Computed values

crystal  space group  system  theory  remark  result  observed
Ba$_{2}$BiTaO$_{6}$  Pmm2, No. 25  -  GGA-PBEsol  -  wavenumber of the lowest-lying optical phonon at the Brillouin zone centre (negative if imaginary) 33.06 1/cm; mean clamped-ion dielectric constant 4.840; zero-frequency electronic refractive index (directional average) 2.200  -
ordered InTe$_{0.5}$S$_{0.5}$  Fmmm, No. 69  -  MACE-MPA-0 (machine-learned potential)  without LO-TO splitting  highest phonon wavenumber at q = 0 (without LO–TO splitting) 305 1/cm  -
LiLa$_{2}$ZnTl$_{2}$  P-6m2, No. 187  -  MACE-MPA-0 (machine-learned potential)  -  bulk modulus B$_{0}$ 37 GPa  -
CsInSeTe  Fmmm, No. 69  -  PET-OMAD-S (machine-learned potential)  -  average volume per atom 35.2 Å3/atom  -
HfMn$_{4}$Al$_{8}$  I4/mmm, No. 139  +2.25% shear strain between [110] and [001]  MACE-MPA-0 (machine-learned potential)  -  energy relative to the unstrained structure 1.505 meV atom⁻¹; shear stress 1.494 GPa  -
CsPbFBr$_{2}$  P4/mmm, No. 123  -0.75% uniaxial strain along [110]  GGA-PBE  -  electron effective mass 0.26 m0  -
Zr2Ti2Hf3Si5  C2  -  PET-OMat-S (machine-learned potential)  without LO-TO splitting  highest phonon wavenumber at q = 0 (without LO–TO splitting) 336 1/cm  -
Mn$_{2}$Cu$_{3}$  I4/mmm, No. 139  +0.5% uniaxial strain along [100]  GGA-PBEsol  -  DOS near E$_{F}$ (about ±0.2 eV) 0.629 states/eV per atom; spin polarisation of the electronic states near the Fermi level -42.12 %; maximum local spin moment 3.452 μ_B; energy relative to the unstrained structure 0.005 meV atom⁻¹; tension-positive uniaxial stress -0.015 GPa  -
ordered CdTe$_{0.25}$S$_{0.75}$  P-43m, No. 215  +0.8% uniaxial strain along [111]  PBE+D3(BJ)  -  electron effective mass 0.09 m0  -
hafnium germanate (HfGeO$_{4}$)  P-4m2, No. 115  -  rSCAN  doubtful  directional harmonic mean hole mass ⟨1/m$_{h}$*⟩⁻¹ 1.646 m0  -
Sr3CoGe5O14  P321  -  PBE+U  -  unit-cell parameter a 8.350 Å; lattice constant c 5.244 Å  -
Li$_{8}$HfO$_{6}$  R-3, No. 148  +1.5% biaxial strain in the (0001) plane  GGA-PBEsol  -  unit-cell parameter a 5.515 Å; lattice constant c 15.19 Å; crystallographic density D$_{x}$ 4.109 g/cm3; average nearest-neighbor distance 1.943 Å; d$_{min}$(Li–first shell) 1.898 Å; distance from lithium to the furthest atom in its first coordination sphere 2.625 Å  -
Zn$_{3}$S$_{2}$Se  P-3m1, No. 164  -  SCAN  -  DOS near E$_{F}$ (about ±0.2 eV) 0.130 states/eV per atom  -
gahnite (zinc aluminate)  -  -  SevenNet-0 (machine-learned potential)  -  polycrystalline longitudinal sound velocity 8.285 km s⁻¹; shear sound speed (polycrystalline) 4.486 km s⁻¹; Debye temperature derived from elastic moduli 697.2 K  -
La$_{2}$Mn$_{3}$AuSi$_{4}$  P-4m2, No. 115  +1% biaxial strain in the (001) plane  DFT-LDA  -  spin polarisation of the electronic states near the Fermi level -18.03 %; average in-plane stress (tensile positive) 1.251 GPa  -
ordered Cd$_{0.5}$Zn$_{0.5}$S  P-4m2, No. 115  -  GGA-PBEsol  -  directional harmonic mean hole mass ⟨1/m$_{h}$*⟩⁻¹ 0.328 m0  -
calcium zirconium oxide (CaZrO$_{3}$)  P3m1, No. 156  +1% biaxial strain in the (0001) plane  SevenNet-l3i5+D3(BJ) (machine-learned potential)  without LO-TO splitting  highest phonon wavenumber at q = 0 (without LO–TO splitting) 629 1/cm  -
bismuth(V) fluoride (BiF$_{5}$)  I4/m, No. 87  -  GW (G0W0 from PBEsol)  -  theoretical E$_{g}$ (direct) 4.919 eV  -
Ga$_{2}$AlN$_{3}$  P3m1, No. 156  +6.75% shear strain between [1-100] and [0001]  DFT-LDA  -  theoretical E$_{g}$ (direct) 2.097 eV  Ga2AlN3 (alloy, P63mc): band gap = 4.09 eV (film, photoluminescence peak)
CoNiSn  P3m1, No. 156  -  PET-OMat-S (machine-learned potential)  -  wavenumber of the lowest-lying optical phonon at the Brillouin zone centre (negative if imaginary) 58.13 1/cm  -
Al$_{3}$PAs$_{2}$  P3m1, No. 156  -0.5% biaxial strain in the (0001) plane  PBE+D3(BJ)  -  theoretical E$_{g}$ (direct) 2.241 eV  -
HfWC  P3m1, No. 156  -  PET-OMat-S (machine-learned potential)  -  Hill shear modulus 103.4 GPa; E$_{Hill}$ 268.2 GPa; C11 396.4 GPa; C12 122.8 GPa; C13 135.7 GPa; C33 393.6 GPa  -
CuPt-ordered In2PAs  R3m  -  GGA-PBEsol  -  crystallographic density D$_{x}$ 5.199 g/cm3; average nearest-neighbor distance 2.570 Å; unit-cell parameter a 4.231 Å; lattice constant c 20.74 Å; minimum distance from In to any other atom 2.549 Å  -
YLuP$_{4}$C$_{4}$  P4/m, No. 83  -  r²SCAN  -  crystallographic density D$_{x}$ 4.653 g/cm3; average nearest-neighbor distance 1.918 Å; unit-cell parameter a 6.655 Å; lattice constant c 3.511 Å; mean distance between the phosphorus site and the 3 closest atoms 2.117 Å  -
NaVPO$_{5}$  C2/c, No. 15  spins alternating (001) planes  r²SCAN  -  average volume per atom 10.8 Å3/atom  NaVPO5 (P21/c): volume = 11.10 Å³/atom (293 K, diffraction)
NbN  P63/mmc  on the lattice of HfN  PET-MAD-S 1.6 (machine-learned potential)  without LO-TO splitting  highest phonon wavenumber at q = 0 (without LO–TO splitting) 658 1/cm  -
Ti$_{6}$GaBSb  P-6, No. 174  at 8 GPa  GGA-PBE  -  ΔV/V$_{0}$ -5.427 %  -
ordered Cs$_{0.5}$Na$_{0.5}$NbO$_{3}$  P4/mmm, No. 123  -  GGA-PBEsol  -  C33 386.3 GPa; C44 86.05 GPa; Poisson's ratio (Voigt–Reuss–Hill average) 0.256; polycrystalline longitudinal sound velocity 7.689 km s⁻¹; shear sound speed (polycrystalline) 4.406 km s⁻¹; Debye temperature derived from elastic moduli 619.6 K  -
rutile SnO2  P42/mnm  -  GGA-PBEsol  doubtful  mean clamped-ion dielectric constant 4.584; zero-frequency electronic refractive index (directional average) 2.141  electronic permittivity = 4 (rutile, directional average), refractive index = 2.04 (cassiterite, single crystal, at 589 nm, mean of the principal indices)
PbSi$_{2}$  C2/m, No. 12  -1.6% biaxial strain in the (001) plane  PET-OMat-S (machine-learned potential)  -  energy relative to the unstrained structure 4.029 meV atom⁻¹; average in-plane stress (tensile positive) -1.613 GPa  -
dicopper oxide (Cu$_{2}$O)  Pn-3m, No. 224  -  CHGNet 0.3.0 (machine-learned potential)  -  polycrystalline longitudinal sound velocity 4.864 km s⁻¹; shear sound speed (polycrystalline) 0.525 km s⁻¹; Debye temperature derived from elastic moduli 75.85 K  longitudinal speed of sound = 4.5 km/s (single crystal), Debye temperature = 187.8 K (cubic, single crystal, 293 K, from elastic constants, from Hill average of single-crystal elastic constants, ultrasonic pulse)
GeSnS2Se2  -  sheet  r²SCAN  -  wavenumber of the lowest-lying optical phonon at the Brillouin zone centre (negative if imaginary) 83.11 1/cm  -